How well do first-principles methods describe chalcopyrite CuInTe2?

Lattice constant a: calculated: PBEsol 6.182 Å; PBE0 6.242 Å; HSE06 6.248 Å; LDA 6.099 Å; vdW-DF3-opt2 6.24 Å; HSE06+D3 6.137 Å; RPBE 6.378 Å; revPBE+D3 6.173 Å; MS2 6.191 Å; r2SCAN+D3 6.196 Å; PBE 6.294 Å; r2SCAN 6.233 Å; r2SCANh 6.224 Å; revPBE 6.354 Å | measured: 6.16 Å (experimental value quoted from Hahn et al.); 6.179 Å (tetragonal)